Simulation summary

[LDA] AlCuTa (space group Imma, orthorhombic) (remark: doubtful: it includes the strain energy of another functional's geometry): enthalpy of formation = -0.27 eV/atom
[M06-SX] alpha-CdSO4 (space group Pmn21): calculated Eg = 5.84 eV
[PBEsol] Al2Mn3Zr (space group P4/mmm, tetragonal) (remark: doubtful: it relaxed to a cell whose proportions differ from the given one's by over 8%): density of states within about 0.2 eV of the Fermi energy = 0.943 states/eV per atom, spin polarization ratio near the Fermi energy = -68.76 %, G_VRH = 55.03 GPa, Young's modulus E in the Hill approximation = 146.0 GPa, C11 = 166.8 GPa, C12 = 131.4 GPa
[N12] CuGe2SiSr (space group I4mm, tetragonal): enthalpy of formation = -0.33 eV/atom
[SevenNet-l3i5 (machine-learned potential)] Ge6Pb3Sn7 (space group Pm, monoclinic): average volume per atom = 32.6 Å³/atom
[GFN1-xTB (tight binding)] osbornite (titanium nitride): average volume per atom = 9.2 Å³/atom [experiment: volume = 9.51 Å³/atom (diffraction)]
[SG4] AlN6Sc2Y3 (space group Cmmm, orthorhombic): calculated lowest direct band-gap energy E_dir = 0.214 eV
[rSCAN] InPd2Pt (space group P4/mmm, tetragonal): density of states within about 0.2 eV of the Fermi energy = 0.731 states/eV per atom, mean Fermi velocity ⟨vF⟩ = 3.913 10⁵ m/s
[PBEsol] K2Al2Po3Te (space group Fmm2): hole eff. mass (directional harmonic avg.) = 0.494 m0, G_VRH = 12.36 GPa, Young's modulus E in the Hill approximation = 30.72 GPa, highest phonon frequency at q = 0 for the cell used in the calculation = 310.6 1/cm, ν_VRH = 0.243, longitudinal sound velocity vl (polycrystalline) = 2.550 km s⁻¹
[r²SCAN] BaCdBiH (space group P3m1): hole eff. mass (directional harmonic avg.) = 0.122 m0
[HSE06] tetragonal N3Nb4: enthalpy of formation = -1.11 eV/atom
[WC] As4BeGe2Zn (space group I-4, tetragonal), sheared by +2.25% between the [100] and [001] axes: calculated lowest direct band-gap energy E_dir = 0.643 eV
[LDA] AsB2Sb (space group R3m, rhombohedral), +1.5% uniaxial strain parallel to [1-100]: E_strain = 2.560 meV atom⁻¹, uniaxial stress (tension positive) = 3.738 GPa
[rMS-RPBEl] ZnAg3 (space group Pm-3m): average volume per atom = 16.5 Å³/atom
[DD-RSH-CAM] CdMgSe2Te2Zn2 (space group C2, monoclinic): calculated Eg = 2.57 eV
[r²SCAN] CN5Nb6 (space group Amm2, orthorhombic): ρ(300 K) = 23.1 uOhm cm
[r²SCAN] Se2SnZn (space group P6_3mc, hexagonal) (remark: doubtful): average electronic part of the relative permittivity = 7.790, static refractive index n(0) averaged over directions = 2.791
[HSE06] RuB2 (space group Pmmn): density of states within about 0.2 eV of the Fermi energy = 0.124 states/eV per atom
[MACE-MPA-0 (machine-learned potential)] ScCoAl5 (space group P4/mmm): enthalpy of formation = -0.49 eV/atom
[r²SCAN] hexagonal Ga2S3 (space group P61), -1% biaxial strain in the (0001) plane (remark: doubtful: two programs disagree under PBEsol): mean NN distance = 2.245 Å, minimum first-shell distance around Ga = 2.198 Å, longest Ga bond length in the first coordination shell = 2.328 Å
[r2SCAN+D4] Ba2CdIn (space group Fm-3m, cubic): average volume per atom = 37.9 Å³/atom
[PBEsol] ClO2Rb (space group Cmcm, orthorhombic), -1% (001) biaxial strain: average volume per atom = 19.7 Å³/atom
[r2SCANh] AgCu2VSe4 (space group P-42m): calculated Eg = 1.52 eV
[optB88-vdW] Pd4InGaAl4 (space group C2/m): density of states within about 0.2 eV of the Fermi energy = 0.257 states/eV per atom